Calculated properties

monoclinic niobium tungsten oxide Nb3WO8 [P2/m], +2% (001) biaxial strain by WC → computed bandgap energy 0.00 eV
tausonite (strontium titanate), -3.6% (110) biaxial strain by GGA-PBE → computed bandgap energy 1.74 eV; vs measured: unstrained SrTiO3 (Pm-3m): band gap = 3.31 eV (powder, diffuse reflectance)
rhombohedral indium gallium antimonide In4Ga3Sb7 [R3m], R3m atomic arrangement with 43% mixed pairs by GGA-PBEsol → computed bandgap energy 0.00 eV
trigonal MoWS2Se2 [P3m1] by r2SCAN+rVV10 → computed bandgap energy 0.58 eV; vs measured: MoWS2Se2 (alloy, P63/mmc): optical gap = 1.74 eV (nanostructure, UV-Vis absorbance)
tetragonal ZrOS [P4/nmm], +1% biaxial strain in the (001) plane by HSE → computed bandgap energy 1.71 eV
cubic magnesium scandium oxide MgSc2O4 [Fd-3m] by r²SCAN → computed bandgap energy 4.50 eV
tetragonal hafnium germanate [P-4m2], at the lattice parameters of HfZrO4 by GW (G₀W₀@PBE) → computed bandgap energy 0.90 eV
rhombohedral scandium indium aluminum oxide ScInAl2O6 [R3], -1% (11-20) biaxial strain by GGA-PBEsol → computed bandgap energy 3.46 eV
hexagonal bismuth tantalum selenide BiTaSe4 [P-6m2], -1.5% (0001) biaxial strain by rev-vdW-DF2 → computed bandgap energy 0.00 eV
SnZrSe4 [I-4] by LDA → computed bandgap energy 0.84 eV
rhombohedral gallium scandium oxide GaScO3 [R32] by LDA → computed bandgap energy 3.84 eV
trigonal Hf5S2Se8 [P-3m1], +3% (0001) biaxial strain by HSE06@PBE → computed bandgap energy 1.26 eV; vs measured: unstrained HfS0.4Se1.6 (alloy, CdI2-type layered hexagonal, P-3m1): band gap = 1.35 eV (300 K, optical absorption)
rhombohedral indium aluminum oxide In3AlO6 [R3], -2.4% axial strain in the [0001] direction by GGA-PBE → computed bandgap energy 1.66 eV
hexagonal tungsten molybdenum selenide W3MoSe8 [P-6m2] by HSE → computed bandgap energy 1.42 eV
CoZrH3 [Cmcm], no spin by MS2 → computed bandgap energy 0.00 eV
trigonal PbAs2O6 [P-31m] by GGA-PBEsol → computed bandgap energy 2.19 eV
monoclinic lead tin telluride Pb4SnTe5 [C2/m], +0.5% (100) biaxial strain by PW91 → computed bandgap energy 0.51 eV; vs measured: Pb0.8Sn0.2Te (alloy, Fm-3m): band gap = 0.21 eV (300 K, p-type, electrolyte contact, near-surface region, capacitance-voltage extrapolation)
L12 LuAl3 [Pm-3m] by PBE+D4 → computed bandgap energy 0.00 eV; vs measured: band gap = 0 eV (a metal, no gap)
Y3Sc2In3N8 [Pm] by TPSS → computed bandgap energy 1.24 eV
orthorhombic germanium disulfide [Ibam], +1.2% (001) biaxial strain by HSE06+D3(BJ) → computed bandgap energy 3.14 eV; vs measured: unstrained GeS2 (amorphous): optical gap = 3.07 eV (298 K, Tauc gap)
orthorhombic Li-Hf-Zr compound LiHfZr2 [Pmm2] by TPSS → computed bandgap energy 0.00 eV
CoFe2O4 [Fd-3m], -3% biaxial strain in the (001) plane, other dimensions held by PBE+U → computed bandgap energy 0.36 eV
hexagonal scandium gallium aluminum oxide Sc2GaAlO6 [P-6m2], (0001)-plane biaxial strain: -3.6%, cell clamped out of plane by HSE → computed bandgap energy 5.55 eV
RbZn4As3 [P4/mmm], -0.8% uniaxial strain along [110] by HSE → computed bandgap energy 0.71 eV; vs measured: unstrained RbZn4As3 (P4/mmm): band gap = 0.58 eV (polycrystal, Arrhenius fit of intrinsic resistivity above 595 K)